Simulation summary

- ordered InP$_{0.2}$As$_{0.8}$ in I$\bar{4}$m2, tetragonal: PET-OMAD-S+D3(BJ) (machine-learned potential) wavenumber of the lowest-lying optical phonon at the Brillouin zone centre (negative if imaginary) 41.63 cm⁻¹
- CdAt$_{2}$ in R$\bar{3}$m, rhombohedral, at 1.5 GPa: PET-MAD-S 1.6+D3(BJ) (machine-learned potential) wavenumber of the lowest-lying optical phonon at the Brillouin zone centre (negative if imaginary) 45.15 cm⁻¹
- MgHN in Ama2, orthorhombic: PBEsol+D3(BJ) atomic volume 9 Å3/atom; vs measured: MgHN (P6/m): volume 11.87 Å³/atom (300 K, diffraction)
- Cd$_{5}$S$_{3}$SeTe in R3m, rhombohedral: r2SCAN meta-GGA (remark: doubtful: the gap is so narrow that the bands may be inverted) m$_{e}$* 0.11 mₑ
- BaSr$_{2}$Cd in I4/mmm, tetragonal: r²SCAN+SOC atomic volume 47 Å3/atom
- PtO2 in P63mc: B3LYP calculated direct band gap 3.882 eV
- Cs$_{2}$Ag$_{2}$HfSe$_{2}$S$_{2}$ in C2, monoclinic: rev-vdW-DF2 atomic volume 30 Å3/atom
- TaNbP2 in Pmm2: r2SCAN meta-GGA distance from Ta to its farthest first-shell neighbor 2.540 Å
- Sc$_{2}$Si$_{3}$ in Imm2, orthorhombic: r2SCAN meta-GGA density 3.181 g/cm3, ⟨d$_{NN}$⟩ 2.498 Å, unit-cell edge length a 3.720 Å, lattice constant b 3.739 Å, lattice parameter c 13.07 Å, mean first-shell distance at the Sc site 2.855 Å
- Cu$_{2}$GaPSe$_{4}$ in I$\bar{4}$2m, tetragonal: DFT (PBEsol) calculated energy band gap 0.0 eV
- PdAlTe$_{4}$ in C2/m, monoclinic, -1.6% biaxial strain in the (001) plane: r2SCAN meta-GGA (remark: without LO-TO splitting) top zone-centre optical mode 282 cm⁻¹
- MoAlSi in P3212, on the lattice of TaAlSi: r2SCAN meta-GGA mean density of states in a window of roughly ±0.2 eV centred on E$_{F}$ 0.557 states/eV per atom
- Ga2AlSbAs2 in Cm: r2SCAN meta-GGA m$_{e}$* 0.07 mₑ
- LaPd4Zn in Cmmm, -1.5% biaxial strain in the (100) plane: PET-OMat-S (machine-learned potential) atomic volume 18 Å3/atom
- Ga5In3N6As2 in P3m1: DFT (PBEsol) formation enthalpy -0.1 eV/atom
- Tl$_{2}$SnMg$_{2}$Te$_{4}$ in C2/m, monoclinic: DFT (PBEsol) (remark: without LO-TO splitting) top zone-centre optical mode 271 cm⁻¹